monoclinic AsFeNiO5 in C2/c by r2SCAN+U -> calculated density 4.77 g/cm³, energy relative to competing phases 26 meV atom⁻¹
bismoclite (BiClO) by r2SCAN+rVV10 -> compression modulus 61 GPa; vs experiment: BiClO (P4/nmm): bulk modulus 54 GPa (nanostructure, high-pressure X-ray diffraction)
α-C2Th by r2SCAN -> calculated density 9.05 g/cm³, energy relative to competing phases -77 meV atom⁻¹, cohesive energy (E_coh) 7.45 eV/atom, density of states at the Fermi energy 0.34 per eV per atom; vs experiment: density 8.96 g/cm³ (monoclinic), cohesive energy 7.35 eV per atom (monoclinic, atomization energy from thermochemical data at 298 K)
monoclinic FeLi2O4Si in P2/c by r2SCAN+U -> largest local moment 3.40 μ_B, μ_0M 0.00 T, ferromagnetic stabilization energy relative to the lowest competing magnetic order -37 meV per magnetic atom